Computed values

Be2PbGeP4 (space group I-4) | DFT-r2SCAN | calculated energy gap 0.30 eV
CsBa2Ta3O10 (space group P4/mmm) | DFT-r2SCAN | theoretical density 7.38 g/cm^3 | energy relative to the most stable decomposition products -4 meV per atom | E$_{coh}$ 6.74 eV atom⁻¹
BaAg$_2$GeS$_4$ (space group I$\bar{4}$2m), neutral vacancy on the silver sublattice, in the silver-rich limit | DFT-r2SCAN | E$_f$ 0.26 eV
Ba-Pt-Al compound BaPt$_3$Al$_5$ (space group Cmcm) | DFT-r2SCAN | V/N 19.2 Å³/atom
Ge5SeS4 (space group P21/c), (010) surface | the study of adsorption in HSE06+D4 (starting from r²SCAN+rVV10's structures) | adsorption energy of oxygen from HSE06 with the D4 dispersion correction 1.27 eV | adsorption energy of sulfur from HSE06 with the D4 dispersion correction 0.37 eV | difference in adsorption energies ΔE$_{ads}$(O) − ΔE$_{ads}$(S) from D4-corrected HSE06 0.897 eV
Fe-Pt compound Fe$_3$Pt (space group Fm$\bar{3}$m) | DFT-r2SCAN | net magnetization 2.35 Bohr magnetons per atom [experiment: Fe0.75Pt0.25 (Pm-3m): saturation moment per atom = 2.15 μB]
Ba-Pd-Zn compound BaPd$_2$Zn$_3$ (space group P6/mmm) | the RPA on formation and cohesion (on r²SCAN's orbitals) | RPA formation energy -0.50 eV atom⁻¹ | E$_{coh}$ (RPA) 2.55 eV atom⁻¹
Sr$_2$AlO$_3$Br (space group P2$_1$/c) | DFT-r2SCAN | formation energy from the elements -3.02 eV atom⁻¹
CsBiHgSe3 (space group Cmcm), interstitial H | r²SCAN+rVV10, against HSE06's band edges | energy separation between the deepest defect level and the nearest band edge 0.32 eV | donor ionisation energy (E$_C$ − E$_D$) 0.32 eV | acceptor level position above E$_v$ 1.38 eV | formation energy of interstitial H⁺ with the Fermi level at the valence band maximum 0.19 eV
Y-Ag-Zn compound Y$_2$Ag$_2$Zn (space group Immm), spin polarization neglected | DFT-r2SCAN | theoretical density 6.78 g/cm^3 | E$_{coh}$ 3.36 eV atom⁻¹ | total density of states (TDOS) at E$_F$ 0.919 per eV per atom
(101) L10 iron platinum surface (space group P4/mmm) | DFT-r2SCAN (remark: on (101), S next to Fe, H to Fe and Pt) | adsorption energy ΔE$_{ads}$ of H$_2$S dissociated into neighboring fragments, calculated with r2SCAN -1.62 eV
Sr-Mg-Pd compound SrMg$_4$Pd (space group Cmcm) | DFT-r2SCAN | shear modulus G 18 GPa | elastic modulus 46 GPa
Ba-Cu-Al compound BaCu$_2$Al$_3$ (space group P6/mmm) | r²SCAN+rVV10 | weighted surface energy of the Wulff shape 1.108 J/m^2 | percentage of total facet area from the dominant form in the equilibrium morphology 31 % | degree of flatness of the equilibrium particle shape 1 | elongation ratio of the Wulff shape 1.28 | Wulff crystal sphericity 0.96 | formation energy at a particle size of 5 nm -0.075 eV atom⁻¹
ZnBeSi$_2$N$_4$ (space group Pc) | an optimally tuned hybrid (PBE-based, with a spin-orbit correction) | calculated lowest direct band gap minus fundamental band gap from the optimally tuned hybrid 0.09 eV
barium tin oxide BaSn$_3$O$_4$ (space group P$\bar{6}$2c) | derived from a search for surface states (r²SCAN) | semilocal E$_g$(surface)/E$_g$(bulk) 100 %
Ba-Cu-Zn compound Ba$_3$CuZn$_3$ (space group Imm2), (001) slab | RPBE (remark: relaxed again to a volume 11% larger than its try's) | DFT (RPBE) adsorption energy for H* -0.20 eV
thallium protactinium oxide TlPaO$_3$ (space group Pm$\bar{3}$m) | r²SCAN (on a learned potential's structures, which DFT didn't relax again where its forces were small, with any size correction from that potential's own relaxations) | migration barrier E$_m$ for 3D O diffusion by the vacancy mechanism 0.83 eV
Ni$_5$SiS$_2$ (space group I4/mmm) | DFT-r2SCAN (remark: the magnetic order is undecided) | net magnetization 0.00 Bohr magnetons per atom
Pd4Cu3Si (space group I4/mmm), (100) surface | DFT-r2SCAN | vacuum work function 4.85 eV
niobium aluminum carbide Nb$_3$AlC (space group Pm$\bar{3}$m) | DFT-r2SCAN | V/N 15.8 Å³/atom
vanadium gallium nitride V$_3$GaN (space group Cmcm) | DFT-r2SCAN | shear modulus G 95 GPa | elastic modulus 236 GPa
L12 YIn$_3$ | DFT-r2SCAN | theoretical density 7.32 g/cm^3 | energy relative to the most stable decomposition products -95 meV per atom | E$_{coh}$ 3.36 eV atom⁻¹ | total density of states (TDOS) at E$_F$ 0.49 per eV per atom
rubidium potassium oxide RbKO (space group R$\bar{3}$m) | DFT-r2SCAN | hole polaron level above the VBM 1.08 eV | E$_{ST}$ (hole) 0.345 eV
ordered BeSiAs$_{0.5}$P$_{1.5}$ (space group C2), substitutional germanium impurity at the arsenic site | r²SCAN, against HSE06's band edges | donor ionisation energy (E$_C$ − E$_D$) 1.60 eV | energy separation between the deepest defect level and the nearest band edge 0.83 eV